Simulation summary

According to PBEsol, Ga₂N (space group R3̄m) (remark: without LO-TO splitting) has an ω_max(Γ) of 343 cm⁻¹.
When K2SiH6 (Fm-3m) is measured, the highest zone-centre phonon is 1739 cm⁻¹ (powder, Raman). According to r²SCAN, trigonal potassium hexahydridosilicate (remark: without LO-TO splitting) has an ω_max(Γ) of 1823 cm⁻¹.
At the PBEsol level, Tl₂HSeBr (space group P2₁/m) (+2.4% biaxial strain in the (001) plane, other dimensions held) (remark: without LO-TO splitting) shows an ω_max(Γ) of 2225 cm⁻¹.
According to MACE-MPA-0 (machine-learned potential), YVIr₂Al (space group I4̄m2) (remark: without LO-TO splitting) has an ω_max(Γ) of 280 cm⁻¹.
According to PET-OMAD-S (machine-learned potential), ScGaN2 (space group P2/m) (+2.4% biaxial strain in the (100) plane) (remark: without LO-TO splitting) has an ω_max(Γ) of 688 cm⁻¹.
At the rVV10 level, xenon (space group P6₃/mmc) (at 1.5 GPa) (remark: without LO-TO splitting) shows an ω_max(Γ) of 79 cm⁻¹.
When unstrained TaS2 (2H, P63/mmc) is measured, the highest zone-centre phonon is 404 cm⁻¹ (single crystal, 300 K, Raman spectroscopy). According to r²SCAN+D3(BJ), 2H-tantalum disulfide (-3% biaxial strain in the (0001) plane) (remark: without LO-TO splitting) has an ω_max(Γ) of 414 cm⁻¹.
At the MACE-MPA-0+D3(BJ) (machine-learned potential) level, MgTe (space group R-3m) (+0.5% biaxial strain in the (0001) plane) (remark: without LO-TO splitting) shows an ω_max(Γ) of 253 cm⁻¹.
At the PET-MAD-S 1.6+D3(BJ) (machine-learned potential) level, InSbSeTe₂ (space group C2/m) (remark: without LO-TO splitting) shows an ω_max(Γ) of 188 cm⁻¹.
At the PBEsol level, WCr2 (space group Fd-3m) (remark: without LO-TO splitting) shows an ω_max(Γ) of 442 cm⁻¹.
According to r²SCAN, CaInVF₆ (space group P312) (-2.25% uniaxial strain along [0001], other dimensions held) (remark: without LO-TO splitting) has an ω_max(Γ) of 503 cm⁻¹.
According to SevenNet-0 (machine-learned potential), Sr3InPO3 (space group P63/mmc) (remark: without LO-TO splitting) has an ω_max(Γ) of 633 cm⁻¹.
Experimentally, GaSb (zinc blende, F-43m) at ambient pressure has a highest zone-centre phonon of 225.6 cm⁻¹ (Raman scattering). At the PBEsol level, zinc-blende gallium antimonide (space group F4̄3m) (at 1 GPa) (remark: without LO-TO splitting) shows an ω_max(Γ) of 227 cm⁻¹.
According to r²SCAN, titanium orthosilicate (space group I4₁/a) (remark: without LO-TO splitting) has an ω_max(Γ) of 911 cm⁻¹.
At the LDA level, HgZn2S2Te (space group P3m1) (remark: without LO-TO splitting) shows an ω_max(Γ) of 331 cm⁻¹.
At the PBEsol level, PbHfO3 (space group R3m) (at 10 GPa) (remark: without LO-TO splitting) shows an ω_max(Γ) of 653 cm⁻¹.
At the PBEsol level, Ni₅PdB₆ (space group Cm) (remark: without LO-TO splitting) shows an ω_max(Γ) of 782 cm⁻¹.
At the r²SCAN level, In2Ga2PAs3 (space group R3m) (at 1 GPa) (remark: without LO-TO splitting) shows an ω_max(Γ) of 333 cm⁻¹.
According to HSE06, L12 TiIr₃ (+2% biaxial strain in the (111) plane) (remark: without LO-TO splitting) has an ω_max(Γ) of 204 cm⁻¹.
As measured, BeO (bromellite, P63mc) has a highest zone-centre phonon of 1097 cm⁻¹ (Raman). According to r²SCAN+D3(BJ), BeO (space group P42/mnm) (remark: without LO-TO splitting) has an ω_max(Γ) of 1005 cm⁻¹.
At the rVV10 level, H4SnP2F2 (space group C2/m) (remark: without LO-TO splitting) shows an ω_max(Γ) of 2400 cm⁻¹.
According to PBEsol, Ca4AsSbO (space group I4mm) (remark: without LO-TO splitting) has an ω_max(Γ) of 380 cm⁻¹.
At the r²SCAN level, CdB₂SiO₆ (space group R3̄) (remark: without LO-TO splitting) shows an ω_max(Γ) of 1264 cm⁻¹.
According to MACE-MPA-0 (machine-learned potential), Mg₂IrCuN₂ (space group Pmmm) (remark: without LO-TO splitting) has an ω_max(Γ) of 851 cm⁻¹.